Simulation summary

hybrid DFT (HSE06) run on NiAs-type magnesium telluride finished: calculated direct gap E_g^dir = 2.80 eV, calculated E_g^SOC = 1.24 eV; vs experimental value: MgTe (F-43m): band gap 3.5 eV (quoted in the Experimental column of Table 1); MgTe (zincblende, F-43m): band gap 3.4 eV (direct, low temperature)